First-principles data

| compound | space group | functional | modulus of rigidity (G) [GPa] | tensile modulus [GPa] | Poisson's coefficient ν | ρ [g/cc] | bulk modulus [GPa] | A^U | experimental value |
|---|---|---|---|---|---|---|---|---|---|
| Pr4Mg5Ge6 | Cmc21 | r2SCAN | 48.5 | 116 | 0.20 | 5.18 | 63.3 | 0.06 | - |
| Al3NaCs2F12 | R-3m, No. 166 | r2SCAN | 27.2 | 70.0 | 0.29 | 3.82 | 52.0 | 1.8 | - |
| Zn4PtLa5 | P4/mmm, No. 123 | r2SCAN | 22.4 | 59.2 | 0.32 | 7.33 | 54.9 | 0.19 | - |
| huntite-type YCr3B4O12 | - | r²SCAN+U | 75.3 | 200 | 0.33 | 4.11 | 185 | 1.9 | - |
| Ag5MgY4 | P4/mmm, No. 123 | r2SCAN | 28.0 | 74.0 | 0.32 | 6.70 | 70.1 | 0.21 | - |
| ZnSb | P2_1/c, No. 14 | r²SCAN+rVV10 | 31.1 | 77.4 | 0.24 | 6.18 | 49.3 | 0.93 | ZnSb (Pbca): shear modulus 32.16 GPa (single crystal, 300 K, Hill average of ultrasonic elastic constants), Young's modulus 80.6 GPa (single crystal, 300 K, Hill average of ultrasonic elastic constants), Poisson's ratio 0.253 (single crystal, 300 K, Hill average of ultrasonic elastic constants), density 6.383 g/cm³, bulk modulus 54.75 GPa (single crystal, 300 K, Hill average of ultrasonic elastic constants) |
| PdCoMg4La2 | Amm2, No. 38 | r2SCAN | 25.5 | 65.3 | 0.28 | 4.76 | 50.1 | 1.4 | - |
| Ni8Co2V | C2/m, No. 12 | r2SCAN | 100 | 261 | 0.30 | 9.01 | 220 | 1.4 | - |
| In10Ba7 | R-3m, No. 166 | r2SCAN | 17.7 | 44.2 | 0.25 | 5.81 | 29.4 | 0.18 | - |
| Ba2AuO4 | I4/mmm | r2SCAN | 48.3 | 126 | 0.31 | 7.76 | 108 | 0.38 | - |
| Ag3C2O6 | P-1, No. 2 | r²SCAN+rVV10 | 13.3 | 36.2 | 0.37 | 5.32 | 32.5 | 9.2 | - |
| SnTaHf | I4/mmm, No. 139 | r2SCAN | 39.5 | 108 | 0.37 | 12.7 | 141 | 9.8 | - |